| compound | symmetry | system | functional | remark | work function [eV] | experiment |
|---|---|---|---|---|---|---|
| BaSi | No. 63 | (001) surface, thickness t = 10.2 Å | revPBE+D3(BJ) | - | 2.4 | - |
| MoN | No. 194 | (11-20) surface, thickness t = 5.7 Å | vdW-DF-cx | - | 4.1 | MoN (phase not stated): work function = 5.33 eV (capacitor top electrode material) |
| Pb2SeTe | No. 166 | (11-20) surface, thickness t = 6.7 Å | DFT-PBE | - | 4.3 | - |
| B20 AuBe | - | (001) surface, thickness t = 9.3 Å | AM05 | - | 4.9 | - |
| InP | - | (110)-cut slab, thickness t ≈ 8 Å | DFT-PBEsol | - | 4.8 | - |
| Zr2CN | No. 166 | (11-20) surface, thickness t = 9.9 Å | DFT-PBE | - | 3.1 | - |
| VSiC2 | No. 156 | (11-20) surface, thickness t = 6.2 Å | DFT (LDA) | - | 4.6 | - |
| InC | No. 194 | (0001) surface, thickness t = 12.5 Å | DFT-r2SCAN | - | 4.5 | - |
| NiSBr | Pmmn | sheet, 2 layers | rev-vdW-DF2 | - | 5.6 | - |
| Ta2MoSi6 | No. 21 | (001) surface, thickness t = 6.5 Å | DFT-PBE | - | 4.2 | - |
| eta-AuSn4 | No. 68 | (001) surface, thickness t = 10.0 Å | DFT-PBE | - | 4.3 | - |
| AlCu | No. 166 | (11-20) surface, thickness t = 9.7 Å | DFT (LDA) | - | 4.3 | - |
| Ta3Ge4Si2 | No. 5 | (001) surface, thickness t = 6.7 Å | DFT-PBEsol | - | 4.4 | - |
| 4Ha-NbSe2 | - | 2D sheet, 1 monolayer | DFT (LDA) | - | 5.7 | NbSe2 (P63/mmc): work function = 5.9 eV |
| rock-salt LaSe | - | (110) surface, thickness t = 10.6 Å | DFT-r2SCAN | - | 2.3 | - |
| BeZrB | - | (11-20)-cut slab, ≈8-Å-thick layer with the outermost Be substituted by Ti, indices in the ordered crystal's lattice basis | DFT (LDA) | - | 3.8 | - |
| HfZrN2 | Pmmn | (001) surface, 5.5 Å film | DFT-r2SCAN | - | 3.7 | - |
| Pd2GeSi | No. 31 | (100) surface, thickness t = 5.2 Å | DFT-PBEsol | - | 4.6 | - |
| CaLi2 | I4/mmm | (100) surface, 9.5 Å film | PW91 | - | 2.9 | - |
| CoFe | No. 221 | (110) surface, thickness t = 5.9 Å | DFT-PBEsol | - | 5.0 | - |
| GeIn2Te4 | No. 160 | 2D sheet, 1 monolayer | r2SCAN+rVV10 | doubtful | 5.3 | - |
| MnFeGe4 | No. 97 | (100) surface, thickness t = 8.9 Å | DFT-PBE | - | 4.5 | - |
| Ni2In3 | - | (0001)-cut slab, around 11 angstroms thick, outermost indium swapped out for silver | rVV10 | - | 4.3 | - |
| Co2NiSi6 | No. 71 | (100) surface, thickness t = 5.6 Å | DFT (LDA) | - | 5.1 | - |